Computed values

According to LDA, AgNO2 (Imm2) has a cell volume per atom of 12.2 Å3/atom. As measured, AgNO2 (Imm2) has a volume of 14.10 Å³/atom (diffraction). According to WC, LiSbSe2 (Cm) (+3% biaxial strain in the (001) plane) (remark: doubtful: the gap is so narrow that the bands may be crossed or inverted) has a calculated min. direct gap of 0.141 eV. At the PBEsol level, ordered GaP0.75As0.25 (Amm2) (+2.25% uniaxial strain along [100]) (remark: doubtful) shows a static dielectric constant ε0 of 13.5. At the PBEsol level, Al3GaIn2N6 (Cm) (+0.75% biaxial strain in the (001) plane) shows a unit cell dimension a of 12.11 Å, a lattice parameter b of 3.271 Å, a unit cell dimension c of 7.672 Å, a density of 5.253 g/cc, a mean NN distance of 1.944 Å and a minimum distance from N to its nearest neighbors of 1.883 Å. At the r2SCAN level, SnTeO5 (Amm2) (on the lattice of SnWO5) (remark: doubtful) shows a D(E) averaged from about 0.2 eV below to about 0.2 eV above EF of 0.054 states/eV per atom. At the GLLB-SC level, cubic O3SrTi (Pm-3m) (remark: doubtful) shows a hole eff. mass (directional harmonic avg.) of 1.983 m_0. According to PBEsol, AlPd6Au (P4/mmm) (on the lattice of MgPd6Au) has a mean NN distance of 2.731 Å and an average Al-site bond length (12 nearest neighbors) of 2.735 Å. According to r²SCAN+SOC, a 2D sheet of GaS (+3.6% biaxial strain in its plane) has a lowest zone-centre optic mode frequency (negative when imaginary) of 72.86 cm-1. According to PBEsol, ordered InP0.25As0.75 (P-43m) (+0.8% uniaxial strain along [111]) (remark: without LO-TO splitting) has a highest optical phonon frequency at Γ of 292 cm-1. At the SevenNet-l3i5 (machine-learned potential) level, CoFe2Ni (P2/m) shows an E_form of -0.07 eV atom⁻¹. According to MACE-MPA-0 (machine-learned potential), O2Si (Ima2) (+2.25% biaxial strain in the (100) plane, other dimensions held) (remark: doubtful) has a strain-induced change in total energy of 3.399 meV atom⁻¹ and a mean in-plane stress σ∥ (positive = tensile) of 1.383 GPa. According to PBEsol+D3(BJ), a 2D sheet of ordered InTe0.5Se0.5 (remark: doubtful) has an EA of 4.02 eV. At the AM05 level, SnGePb (Imm2) shows a D(E) averaged from about 0.2 eV below to about 0.2 eV above EF of 0.148 states/eV per atom. According to PBEsol, a 2D sheet of BrOV (+1% biaxial strain in its plane) has a work function of 5.00 eV. According to PBE, Co3Fe (Pm-3m) has a magnetization M of 1.87 Bohr magnetons per atom. According to PET-OMat-S (machine-learned potential), double perovskite GaO6Sr2Ta (Fm-3m) (+1% biaxial strain in the (110) plane) has a strain-induced change in total energy of 2.408 meV atom⁻¹ and a mean in-plane stress σ∥ (positive = tensile) of 2.978 GPa. According to PET-MAD-S 1.6 (machine-learned potential), BiCa4In (P4mm) has a cell volume per atom of 33.6 Å3/atom. According to PBE, CuNaO2 (P4/mmm) has a cell volume per atom of 11.9 Å3/atom. When CuNaO2 (C2/m) is measured, the volume is 11.44 Å³/atom (diffraction). At the PBEsol+D3(BJ) level, Bi4SSe3I4 (Pm) (remark: doubtful: it includes the strain energy of another functional's geometry) shows an E_form of -0.71 eV atom⁻¹. At the WC level, Nb4AsP3 (Pmm2) (+1.5% uniaxial strain along [010]) shows a calculated band gap Eg of 0.00 eV. At the PBE0 level, Al2InN4Y (Pmm2) shows a calculated band gap Eg of 2.22 eV. According to TPSS, GeO6PbTi2 (P4/mmm) (at 10 GPa) has a calculated band gap Eg of 1.79 eV. At the PET-OMat-S (machine-learned potential) level, ordered Sn0.5Ge1.5SiN4 (Imm2) (-1% biaxial strain in the (001) plane) shows a cell volume per atom of 10.1 Å3/atom. According to SevenNet-l3i5 (machine-learned potential), GeSn4 (R-3m) (+2.4% uniaxial strain along [010], other dimensions held) has a strain-induced change in total energy of 2.876 meV atom⁻¹ and a uniaxial stress σ (positive in tension) of 1.119 GPa. At the optB88-vdW level, C6Nb5Ta (P-6m2) (on the lattice of TaNb5N6) shows a D(E) averaged from about 0.4 eV below to about 0.4 eV above EF of 0.701 states/eV per atom. According to CHGNet 0.3.0 (machine-learned potential), a 2D sheet of S2Ta (+1% biaxial strain in its plane) (remark: without LO-TO splitting) has a highest optical phonon frequency at Γ of 330 cm-1. According to PET-OMat-S (machine-learned potential), AlCo8Ta3 (C2/m) has an incompressibility of 218 GPa. According to SevenNet-0+D3(BJ) (machine-learned potential), Ga3In3S2Se4 (Cm) (-0.75% biaxial strain in the (001) plane) has a cell volume per atom of 25.8 Å3/atom. At the PET-OMat-S (machine-learned potential) level, V4S7Se (R3m) (remark: without LO-TO splitting) shows a highest optical phonon frequency at Γ of 386 cm-1. At the PBE+D3(BJ) level, Pt2S6Sn (P-31m) (+2% biaxial strain in the (0001) plane, other dimensions held) (remark: doubtful) shows an average electronic part of the relative permittivity of 11.01 and a n∞ (orientational average) of 3.318. At the PBE level, Cr3N4Ti (Pm-3m) shows a density of 5.896 g/cc, a mean NN distance of 2.091 Å, a unit cell dimension a of 4.183 Å and an average Cr-site bond length (6 nearest neighbors) of 2.091 Å. According to PBE, O2V (Pnma) has a cell volume per atom of 16.1 Å3/atom. In the lab, O2V (P21/c) shows a volume of 9.84 Å³/atom (diffraction).